DFT (LDA) predicts that AuTlBr₄ (C2/m) (-1.5% (010) biaxial strain) has a calculated electronic band gap of 0.60 eV.
evGW0@PBEsol gives GeBi4Te7 (P-3m1) a calculated electronic band gap of 0.77 eV. Measurements on it find a band gap of 0.22 eV (0 K).
SOGGA gives Ca₃Hf₂ZrN₆ (C2/m) a calculated electronic band gap of 0.35 eV.
DFT-PBEsol predicts that SrNiAgSi₂ (F222) has a calculated electronic band gap of 0.00 eV.
DFT-HSE06 predicts that Zr3SiS (Cmcm) has a calculated electronic band gap of 0.00 eV.
DFT-HSE06 gives vanadium(II) selenide (VSe) (P6₃/mmc) (-2.4% (0001) biaxial strain) (remark: not the ground state; doubtful) a calculated electronic band gap of 1.39 eV.
DFT-HSE06 gives digallium pentatelluride (Ga₂Te₅) (I4/m) (+1.5% [100] uniaxial strain) a calculated electronic band gap of 1.66 eV. Measurements on Ga2Te5 (I4/m) find a smallest direct gap of 1.36 eV (film, optical absorption corrected for scattering).
DFT-HSE06 predicts that CdPbTeO6 (P312) has a calculated electronic band gap of 2.28 eV.
DFT-HSE06 gives NaLi₂AgI₄ (I-42m) (-4.5% [110] uniaxial strain) a calculated electronic band gap of 4.11 eV.
RS-DDH predicts that ZnTe (F-43m) (-1.2% uniaxial strain along [110]) has a calculated electronic band gap of 2.00 eV. Experimentally, unstrained ZnTe (F-43m) has a band gap of 2.3 eV (300 K).
optB88-vdW gives TiCo₄Cu₃ (I4/mmm) (at the lattice parameters of TiCo₄Al₃) a calculated electronic band gap of 0.00 eV.
TASK gives C15 NbCr₂ (-2.4% [110] uniaxial strain) a calculated electronic band gap of 0.00 eV.
DFT-HSE06 gives Pb2HgO2I2 (C2/m) a calculated electronic band gap of 2.64 eV.
BEEF-vdW predicts that Hf₂Si₃C₅ (I-4m2) has a calculated electronic band gap of 0.00 eV.
DFT-HSE06 gives Ca₂AuMg (P4/mmm) a calculated electronic band gap of 0.00 eV.
HISS gives HfCrN (P4/nmm) a calculated electronic band gap of 0.00 eV.